Calculated properties

- Cs2Rb2TeSSe4 (Cm): GGA-PBEsol mean atomic volume 35.0 Å^3/atom
- HfZr2ZnO (Cmc21): GGA-PBEsol mean atomic volume 16.3 Å^3/atom
- trigonal VSnGe (#153): r²SCAN mean atomic volume 17.2 Å^3/atom
- orthorhombic YCoSn (#62): r²SCAN mean atomic volume 20.1 Å^3/atom
- tetragonal BaCuSe$_2$ (#129): r2SCAN+SOC mean atomic volume 25.6 Å^3/atom
- orthorhombic MgLaNO (#26): MACE-MPA-0 (machine-learned potential) mean atomic volume 16.7 Å^3/atom
- cubic Co$_{11}$PbSi$_4$ (#221): DFT-LDA mean atomic volume 10.8 Å^3/atom
- hcp silver (#194): HSE mean atomic volume 17.8 Å^3/atom; vs measured: volume 17.81 Å³/atom (diffraction)
- orthorhombic InAlS$_2$Se (#36): r2SCAN+D3(BJ) mean atomic volume 23.3 Å^3/atom
- Cu8Al (I4/mmm): GGA-PBEsol mean atomic volume 11.6 Å^3/atom
- orthorhombic YSc$_4$Hf (#38): SevenNet-l3i5 (machine-learned potential) mean atomic volume 25.3 Å^3/atom
- monoclinic HfTiZr$_4$N$_2$ (#12): GGA-PBEsol mean atomic volume 17.0 Å^3/atom